Simulation summary

Formula  Space group  Case  Theory  Remark  Result  experimental value
MgCa3Se4  #221  -  SevenNet-0 (machine-learned potential)  -  modulus of rigidity (Hill average) 26.33 GPa; aggregate Young's modulus Y (VRH) 67.11 GPa; highest zone-center phonon frequency of the computed cell 182.9 cm^-1; mixing energy relative to MgSe and CaSe in the Fm-3m structure 35.51 meV atom⁻¹; ν_VRH 0.274; isotropic aggregate VP 4.719 km/s  -
NiLaC2(010) slab  #38  d_slab = 4.6 Å  r2SCAN meta-GGA  doubtful: it includes the strain energy of another functional's geometry  surface energy γ 1.69 J/m2  -
SnMg8Si2Ge  #139  -  DFT-LDA  -  calculated band gap 0.00 eV  -
ReVB4  #187  -  DFT (PBEsol)  -  cell length a 2.852 Å; c 7.507 Å; volumetric mass density 8.808 g/cc; average nearest-neighbor distance 1.916 Å; min. internuclear distance 1.772 Å  -
Cr2Si2TeS5  -  sheet  DFT (PBE)  not the ground state; doubtful: the cell and its end members may not have kept one structure  mixing energy relative to isostructural CrSiTe3 and CrSiS3 sheets 15.08 meV atom⁻¹  -
RuC2(100) slab  #59  d_slab = 5.1 Å  r2SCAN meta-GGA  doubtful: the cells may differ in a second way, such as a distortion that only some of them made, so their differences needn't come from the stated change  work function 4.84 eV  -
TiScN2  #59  -  DFT (PBEsol)  -  DOS within ~0.4 eV of EF 0.300 states/eV per atom  -
Sn3Si2GeO12  #3  -  PBEsol+D3(BJ)  doubtful: it includes the strain energy of another functional's geometry  mixing energy relative to SnSiO4 and SnGeO4 in the P2 structure -22.19 meV atom⁻¹  -
MgO  F-43m  (110) surface, 6.4 Å film  DFT (PBE)  doubtful: it includes the strain energy of another functional's geometry  surface energy γ 1.37 J/m2  MgO (Fm-3m): surface energy = 1.2 J/m² (298 K)
B4N2PAs(11-20) slab  #156  d_slab = 5.9 Å  r2SCAN meta-GGA  doubtful: the cells may differ in a second way, such as a distortion that only some of them made, so their differences needn't come from the stated change  calculated smallest direct gap 1.671 eV  -
TiBr4  #15  S_Br defect (1-fold site), x_S = 4.17%  PBE+D3(BJ)  -  total magnetic moment per cell 1 μB; max. atomic spin moment ms 0.412 μB  -
Cu2Ni  -  (010) film, ~11 Å thick  DFT-LDA  -  DOS within ~0.2 eV of EF 0.750 states/eV per atom  -
TaSnSe2S2  Pm  -  PBE+D3(BJ)  -  cell volume per atom 23.0 Å³ per atom  -
Ti3ZrSi8  #38  Sb_Si defect (next to 4 Si and 4 Ti), 1 of 24 replaced  r2SCAN meta-GGA  -  DOS within ~0.4 eV of EF 0.306 states/eV per atom  -
Ti2GeO6  C222  -  vdW-DF-cx  -  effective mass of electrons 3.01 m_e  -
hcp Sc  P63/mmc  -  MACE-MPA-0 (machine-learned potential)  -  cell volume per atom 24.3 Å³ per atom  volume = 24.97 Å³/atom (diffraction)
GeBiSbTe4  #160  Se_Te defect (next to 3 Bi), 1 of 16 replaced  DFT-LDA  doubtful: it includes the strain energy of another functional's geometry  energy of substitution -0.21 eV  -
Si3Ge3N8  #6  neutral v_N defect (site 5 of 8), 28-atom cell, μi = μi(pure element)  DFT (PBEsol)  -  defect formation enthalpy ΔHf 2.70 eV  -
TiZrN2  #166  Hf_Zr defect, x_Hf = 25%  DFT (PBEsol)  -  DOS within ~0.4 eV of EF 0.362 states/eV per atom  -
V4TaHf  #216  Ti_Ta defect, 1 of 4 replaced  DFT (PBE)  doubtful  DOS within ~0.4 eV of EF 1.610 states/eV per atom  -
Al4AsSb3  #160  -  PET-OMAD-S (machine-learned potential)  -  heat of formation -0.17 eV per atom  -
C2As2Te  #164  -  r²SCAN+D3(BJ)  -  DOS within ~0.2 eV of EF 0.211 states/eV per atom  -
antifluorite K2Se(111) slab  -  d_slab = 8.6 Å  HSE06@PBE  -  E_vac − E_VBM 4.02 eV  -
AlCu2BSe4  #82  -  DFT-LDA  -  highest zone-center phonon frequency of the computed cell 558.2 cm^-1; mixing energy relative to CuBSe2 and CuAlSe2 in the I-42d structure 13.94 meV atom⁻¹; orientationally averaged effective hole mass (harmonic average) 0.372 m_e  -